DFT results

PdPtSe2S2, sheet, +1.5% uniaxial strain along a shortest lattice vector
functional: DFT-PBEsol
remark: without LO-TO splitting
ω<sub>max</sub>(Γ): 420 cm⁻¹

PbSnO<sub>2</sub> (No. 99), -1% uniaxial strain along [001]
functional: PBE+D3
remark: without LO-TO splitting
ω<sub>max</sub>(Γ): 429 cm⁻¹

HfZrSe<sub>4</sub> (No. 164)
functional: PET-OMAD-S+D3(BJ) (machine-learned potential)
remark: without LO-TO splitting
ω<sub>max</sub>(Γ): 271 cm⁻¹

tetradymite-type Sb2SeTe2 (R-3m), -0.75% biaxial strain in the (0001) plane
functional: DFT (LDA)
remark: without LO-TO splitting
ω<sub>max</sub>(Γ): 187 cm⁻¹
expt.: unstrained Sb2SeTe2 (rhombohedral tetradymite-type, R-3m): highest zone-centre phonon 168 cm⁻¹ (300 K, polarised micro-Raman)

FeCo2Pd2 (I4/mmm)
functional: MACE-MPA-0 (machine-learned potential)
remark: without LO-TO splitting
ω<sub>max</sub>(Γ): 209 cm⁻¹

Fe3TeO6 (R3)
functional: SevenNet-l3i5 (machine-learned potential)
remark: without LO-TO splitting
ω<sub>max</sub>(Γ): 472 cm⁻¹

wurtzite indium monoarsenide (No. 186), +1.5% shear strain between [1-100] and [11-20]
functional: PET-MAD-S 1.6 (machine-learned potential)
remark: without LO-TO splitting
ω<sub>max</sub>(Γ): 210 cm⁻¹
expt.: InAs (P63mc): highest zone-centre phonon 217.2 cm⁻¹ (nanostructure, 78 K, Raman scattering)

CaMg<sub>2</sub>Sb<sub>2</sub> (No. 164), +2.4% biaxial strain in the (10-10) plane, other dimensions held
functional: DFT-PBEsol
remark: without LO-TO splitting
ω<sub>max</sub>(Γ): 234 cm⁻¹

Cs<sub>2</sub>CuInCl<sub>6</sub> (No. 164)
functional: DFT-PBEsol
remark: without LO-TO splitting
ω<sub>max</sub>(Γ): 268 cm⁻¹

WC-type molybdenum monophosphide, -2.25% biaxial strain in the (0001) plane, other dimensions held
functional: CHGNet 0.3.0 (machine-learned potential)
remark: without LO-TO splitting
ω<sub>max</sub>(Γ): 316 cm⁻¹
expt.: unstrained MoP (P-6m2): highest zone-centre phonon 409 cm⁻¹ (single crystal, Raman at room temperature)

GeSi<sub>2</sub> (No. 74), at 3 GPa
functional: DFT (LDA)
remark: without LO-TO splitting
ω<sub>max</sub>(Γ): 523 cm⁻¹

CsAu<sub>3</sub>Se<sub>2</sub> (No. 164), -1.5% biaxial strain in the (10-10) plane
functional: MACE-MPA-0+D3(BJ) (machine-learned potential)
remark: without LO-TO splitting
ω<sub>max</sub>(Γ): 235 cm⁻¹

NaZn<sub>2</sub> (No. 227), at 2.5 GPa
functional: DFT-PBE
remark: doubtful; without LO-TO splitting
ω<sub>max</sub>(Γ): 202 cm⁻¹

KScSn<sub>2</sub>O<sub>6</sub> (No. 123)
functional: MACE-MPA-0 (machine-learned potential)
remark: without LO-TO splitting
ω<sub>max</sub>(Γ): 789 cm⁻¹

InB<sub>2</sub>AlP<sub>4</sub> (No. 38), -1% uniaxial strain along [001]
functional: PET-MAD-S 1.6+D3(BJ) (machine-learned potential)
remark: without LO-TO splitting
ω<sub>max</sub>(Γ): 683 cm⁻¹

SnSi4C5 (R3m)
functional: DFT (LDA)
remark: without LO-TO splitting
ω<sub>max</sub>(Γ): 931 cm⁻¹

cadmium pyroantimonate (No. 12)
functional: PET-MAD-S 1.6 (machine-learned potential)
remark: without LO-TO splitting
ω<sub>max</sub>(Γ): 856 cm⁻¹

In<sub>3</sub>AlSbAs<sub>3</sub> (No. 156)
functional: PET-MAD-S 1.6 (machine-learned potential)
remark: without LO-TO splitting
ω<sub>max</sub>(Γ): 324 cm⁻¹

hexagonal tantalum diboride
functional: DFT-r2SCAN
remark: without LO-TO splitting
ω<sub>max</sub>(Γ): 817 cm⁻¹

GaAlSb<sub>2</sub> (No. 160), +1.5% biaxial strain in the (0001) plane, other dimensions held
functional: DFT-PBE
remark: without LO-TO splitting
ω<sub>max</sub>(Γ): 300 cm⁻¹

LiZnP (F-43m), +1.5% uniaxial strain along [110]
functional: DFT-PBEsol
remark: without LO-TO splitting
ω<sub>max</sub>(Γ): 378 cm⁻¹
expt.: unstrained LiZnP (F-43m): highest zone-centre phonon 363 cm⁻¹ (Raman scattering)

CuAu-ordered Ga<sub>2</sub>AsSb (No. 115), +2.4% biaxial strain in the (001) plane
functional: MACE-MPA-0 (machine-learned potential)
remark: without LO-TO splitting
ω<sub>max</sub>(Γ): 218 cm⁻¹

Hg<sub>2</sub>STe (No. 156)
functional: DFT (LDA)
remark: without LO-TO splitting
ω<sub>max</sub>(Γ): 248 cm⁻¹

ZrTaSiGe (No. 25)
functional: PET-OMAD-S (machine-learned potential)
remark: without LO-TO splitting
ω<sub>max</sub>(Γ): 370 cm⁻¹

RuAl2 (I4/mmm), at 10 GPa
functional: DFT-PBE
remark: without LO-TO splitting
ω<sub>max</sub>(Γ): 467 cm⁻¹

Na2AgF4 (Cmmm)
functional: SevenNet-0 (machine-learned potential)
remark: without LO-TO splitting
ω<sub>max</sub>(Γ): 391 cm⁻¹

MnFeNi<sub>6</sub> (No. 123)
functional: SevenNet-0 (machine-learned potential)
remark: without LO-TO splitting
ω<sub>max</sub>(Γ): 290 cm⁻¹

GaAlP<sub>2</sub> (No. 156)
functional: DFT-PBEsol
remark: without LO-TO splitting
ω<sub>max</sub>(Γ): 444 cm⁻¹

niobium monophosphide (No. 109), +3% biaxial strain in the (110) plane, other dimensions held
functional: DFT-PBE
remark: without LO-TO splitting
ω<sub>max</sub>(Γ): 355 cm⁻¹
expt.: unstrained NbP (non-centrosymmetric body-centred tetragonal (NbAs type), I41md): highest zone-centre phonon 389.2 cm⁻¹ (single crystal, 300 K, polarized micro-Raman)

AsAlN<sub>2</sub> (No. 156)
functional: PET-OMat-S (machine-learned potential)
remark: without LO-TO splitting
ω<sub>max</sub>(Γ): 843 cm⁻¹

zinc-blende HgSe (F-43m), -2.4% biaxial strain in the (111) plane
functional: DFT-PBEsol
remark: without LO-TO splitting
ω<sub>max</sub>(Γ): 136 cm⁻¹
expt.: unstrained HgSe (F-43m): highest zone-centre phonon 133 cm⁻¹ (90 K, Raman scattering)

Pb2BiTaO6 (P4/mmm)
functional: MACE-MPA-0 (machine-learned potential)
remark: without LO-TO splitting
ω<sub>max</sub>(Γ): 759 cm⁻¹